PET-OMat-S (machine-learned potential) predicts that InGaAlSb3 (P3m1) has an elastic stiffness constant C44 of 19.13 GPa, a ν (Hill average) of 0.276, a Vickers hardness (empirical model) of 3.343 GPa, a longitudinal sound speed in the polycrystalline material of 3.800 km s⁻¹, a shear sound speed (polycrystalline) of 2.115 km s⁻¹ and a Debye temperature from elastic wave velocities of 220.3 K. DFT-PBE predicts that HfTiC (R3m) (ε_biax = +1.5% in the (10-10) plane) has an average volume per atom of 15.2 Å³/atom. MACE-MPA-0 (machine-learned potential) gives HfOs (Pm-3m) (ε_biax = +2% in the (111) plane) (remark: without LO-TO splitting) a highest optical phonon frequency at Γ of 142 cm^-1. PET-OMat-S (machine-learned potential) gives klockmannite copper(II) selenide (P63/mmc) (+1.6% axial strain in the [0001] direction) an average volume per atom of 20.6 Å³/atom. In the lab, unstrained CuSe (P63/mmc) shows a volume of 19.31 Å³/atom (diffraction). DFT-PBEsol predicts that BaO6BrCl (Cc) (ε_biax = +0.8% in the (010) plane) has an energy difference ΔE with respect to the unstrained lattice of 0.231 meV per atom and a ⟨σ_∥⟩ (tension positive) of 0.353 GPa. DFT-PBE gives TiSi2C3 (P3m1) a cell parameter a of 3.165 Å, a lattice parameter c of 15.73 Å, a crystal density of 3.407 g/cm3, a mean NN distance of 1.925 Å, a shortest C–X distance (X in the first shell) of 1.870 Å and a longest center-to-vertex distance in the C coordination polyhedron of 2.094 Å. PET-OMAD-S (machine-learned potential) gives MgZn3O4 (Pm) (ε_biax = -0.75% in the (010) plane) an average volume per atom of 11.7 Å³/atom. DFT-PBEsol gives hexagonal close-packed aluminum an average volume per atom of 16.4 Å³/atom. As measured, Al (Fm-3m) has a volume of 16.41 Å³/atom (diffraction).